Simulation summary

Task: estimate the DFT-r2SCAN result for Ba3MoOSe4 (Pnma).
Answer: heat of formation -1.9 eV per atom

Q: What does DFT-r2SCAN give for ZnPd$_{11}$Ni$_{4}$Se$_{2}$ (P4/mmm, No. 123)?
A: The average volume per atom is 15 A^3/atom.

Q: What does r2SCAN+rVV10 give for Fr$_{6}$Te$_{2}$S (Pnma, No. 62)?
A: The bulk modulus K is 13 GPa.

Q: What does optB86b-vdW give for Ra5Pb2Te4 (R-3m)?
A: The mass per unit volume is 6.98 g/cm3, the energy relative to competing phases is 6 meV/atom and the DOS at E$_{F}$ is 0.06 per eV per atom.

Q: What does DFT-r2SCAN give for SrO2 (C2)?
A: The heat of formation is -1.9 eV per atom.
Measurements on SrO2 (I4/mmm) find a formation enthalpy of -641.42 kJ/mol (298 K).

Q: What does DFT-r2SCAN give for MoFePt2 (I4/mmm)?
A: The net spin moment is 0.5 μB per atom.

Q: What does r2SCAN+rVV10 give for SnBe$_{4}$S$_{4}$ (Imm2, No. 44)?
A: The average volume per atom is 16 A^3/atom.

Q: What does r2SCAN+U give for MoTiCrO$_{6}$ (P$\bar{4}$2$_{1}$m, No. 113)?
A: The shear modulus μ is 114 GPa and the Young's modulus E is 294 GPa.

Q: What does DFT-r2SCAN give for a (11$\bar{2}$0)-oriented BaSiF$_{6}$ surface (R$\bar{3}$m, No. 166)?
A: The specific surface energy is 0.3 J/m².

Task: estimate the r2SCAN+rVV10 result for NiAuO2(NO3) (Pbca).
Answer: maximum magnetic moment on an individual atom 1.61 Bohr magnetons, spontaneous magnetization 0.00 T and min(E$_{non}$-FM) − E$_{FM}$ -14 meV per magnetic atom

Task: estimate the r2SCAN+U result for K$_{2}$Fe$_{2}$VO$_{9}$P (C2/m, No. 12).
Answer: mass per unit volume 3.10 g/cm3

Task: estimate the DFT-r2SCAN result for Tl$_{2}$RaGePo$_{4}$ (P$\bar{4}$2$_{1}$c, No. 114).
Answer: net spin moment 0.0 μB per atom

Q: What does r2SCAN+rVV10 give for Al$_{2}$MgS$_{4}$ (P4$_{1}$22, No. 91) (no spin)?
A: The average volume per atom is 18 A^3/atom.
As measured, Al2MgS4 (Pnma) has a volume of 19.10 Å³/atom (diffraction).

Q: What does r2SCAN+rVV10 give for RuAu$_{2}$Se$_{3}$ (Pm, No. 6)?
A: The mass per unit volume is 10.21 g/cm3, the energy relative to competing phases is 83 meV/atom, the cohesive energy is 3.96 eV per atom and the DOS at E$_{F}$ is 0.14 per eV per atom.

Task: estimate the DFT-r2SCAN result for CrCu$_{3}$Te$_{2}$S$_{2}$ (Cmm2, No. 35).
Answer: average volume per atom 22 A^3/atom

Task: estimate the DFT-r2SCAN result for Rh$_{6}$ScY$_{4}$Ge$_{6}$ (Im$\bar{3}$m, No. 229).
Answer: heat of formation -1.0 eV per atom